Simulation summary

## HfNbAg (space group P4/nmm)
HSE03 results
calculated E_gap: 0.00 eV

## CaZr2SeO8 (space group Cmmm)
MS-B86bl results
E_f: -2.23 eV atom⁻¹

## La2Se3 (lanthanum(III) selenide) (space group P-3m1)
DFT (r2SCAN) results
density: 5.617 g/cm³
mean NN distance: 3.002 Å
unit-cell parameter a: 4.835 Å
c-axis lattice parameter: 7.517 Å
average distance from the Se site to its first coordination shell: 3.112 Å
experiment: La2Se3 (I-43d): density 6.32 g/cm³

## YLu2F3Br6 (space group C2/m)
r2SCAN+SOC results
calculated smallest valence-to-conduction band gap at the same k-point: 4.309 eV

## Na5InO4 (space group C2/m)
DFT (r2SCAN) results
density: 3.169 g/cm³
mean NN distance: 2.211 Å
unit-cell parameter a: 5.495 Å
lattice parameter b: 10.72 Å
c-axis lattice parameter: 5.451 Å
conventional unit cell angle β: 106.5 degrees

## Au (space group Im-3m)
rSCAN results
N(E) within ~0.2 eV of EF: 0.271 states/eV per atom
average electron speed at the Fermi level: 14.62 10⁵ m/s

## ScAg4Al (space group F-43m)
DFT (LDA) results
remark: doubtful
N(E) within ~0.2 eV of EF: 0.221 states/eV per atom

## Sn2S3 (space group C2/m)
DFT (LDA) results
average volume per atom: 21.6 A^3/atom
experiment: Sn2S3 (Pnma): volume 23.34 Å³/atom (diffraction)

## FeInF6 (space group R-3)
TASK results
remark: not the ground state
magnetic moment per atom: 0.62 μB per atom

## ordered Ta0.5Nb0.5Bi (space group Pmm2), -1% equibiaxial strain in (010)
PET-MAD-S 1.6 (machine-learned potential) results
average volume per atom: 22.7 A^3/atom

## CaCuO2 (space group P4/mmm), -0.75% uniaxial strain along [110]
DFT (r2SCAN) results
average volume per atom: 11.6 A^3/atom

## stannite-type silver zinc tin sulfide
DFT (r2SCAN) results
average volume per atom: 22.9 A^3/atom

## CsHgBiF6 (space group P3)
DFT (r2SCAN) results
elastic stiffness constant C44: -3.26 GPa

## EuCuCoP2 (space group I-4m2)
DFT-PBEsol results
magnetic moment per atom: 1.29 μB per atom

## Ga4AlPSb4 (space group R3m)
DFT (r2SCAN) results
wavenumber of the lowest-lying optical phonon at the Brillouin zone centre (negative if imaginary): 36.88 cm^-1

## B3AlP3As (space group Amm2), at a pressure of 1.5 GPa
DFT-PBEsol results
wavenumber of the lowest-lying optical phonon at the Brillouin zone centre (negative if imaginary): 45.83 cm^-1